Calculated properties

Q: What does MACE-MPA-0+D3(BJ) (machine-learned potential) give for tetragonal LaYAl$_{2}$O$_{6}$ (space group P4/mmm, #123)?
A: The volume is 10.5 Å³/atom.

Task: estimate the GGA-PBEsol result for trigonal ordered Si$_{0.5}$Ge$_{0.5}$ (space group P3m1, #156) (under 3 GPa pressure).
Answer: volume 20.7 Å³/atom

Task: estimate the GGA-PBE result for In3V3N8 (space group Pm) (+2.4% biaxial strain in the (001) plane) (remark: doubtful).
Answer: hole mass (harmonic mean over directions) 1.617 m_e

Task: estimate the GGA-PBE result for trigonal In$_{2}$Ga$_{3}$AlN$_{6}$ (space group P3m1, #156) ((11$\bar{2}$0) biaxial strain, ε = +0.8%).
Answer: theoretical band gap 0.37 eV

Q: What does GGA-PBEsol give for trigonal ordered Na$_{0.5}$Li$_{0.5}$Te$_{0.25}$Se$_{0.75}$ (space group P3m1, #156) (under 0.5 GPa pressure)?
A: The volume is 22.8 Å³/atom.

Task: estimate the revPBE result for orthorhombic IrSn$_{4}$ (space group Ccce, #68).
Answer: density of states within about 0.2 eV of the Fermi level 0.399 states/eV per atom

Q: What does revTPSS give for tetragonal BaSnZr$_{2}$O$_{6}$ (space group P4/mmm, #123)?
A: The theoretical band gap is 3.15 eV.

Task: estimate the GFN1-xTB (tight binding) result for monoclinic Mo$_{2}$CoS$_{4}$ (space group C2/m, #12) ((010) biaxial strain, ε = -2.25%).
Answer: density of states within about 0.2 eV of the Fermi level 0.761 states/eV per atom, energy relative to the unstrained cell 11.23 meV/atom and mean in-plane stress, positive in tension -5.091 GPa

Task: estimate the PBE+D3(BJ) result for RbHg4As3 (space group P4/mmm) (remark: doubtful: it includes the strain energy of another functional's geometry).
Answer: formation energy -0.01 eV/atom

Q: What does GGA-PBEsol give for MgZnSe2 (space group P3m1)?
A: The bulk modulus is 55 GPa.

Q: What does RPBE give for Ba2YNbO6 (space group Fm-3m) (+1% biaxial strain in the (111) plane, other dimensions held)?
A: The energy relative to the unstrained cell is 2.404 meV/atom and the mean in-plane stress, positive in tension is 2.717 GPa.

Task: estimate the GGA-PBE result for cubic NiCu (space group Pm$\bar{3}$m, #221) (remark: doubtful).
Answer: density of states within about 0.2 eV of the Fermi level 1.181 states/eV per atom and spin polarisation near the Fermi level -55.54 %

Experimentally, unstrained CdCO3 (R-3c) has a refractive index of 1.605 (at 589 nm, along c, tabulated mineral optical data).
Q: What does GGA-PBE give for calcite-type cadmium carbonate ((10$\bar{1}$0) biaxial strain, ε = -3.6%)?
A: The lowest optical phonon at the zone centre (negative if imaginary) is 80.17 cm⁻¹, the mean electronic relative permittivity is 3.350 and the long-wavelength refractive index (mean over directions) is 1.830.

Task: estimate the rVV10 result for trigonal lead(II) bromide (PbBr$_{2}$) (space group P$\bar{3}$m1, #164).
Answer: energy relative to the R-3m (form 1) structure -0.580 meV/atom

Task: estimate the PW91 result for fct iron platinum ((001) biaxial strain, ε = +1%).
Answer: theoretical band gap 0.00 eV

Q: What does GGA-PBE give for trigonal GaAl$_{2}$P$_{2}$N (space group P3m1, #156)?
A: The bulk modulus is 95 GPa.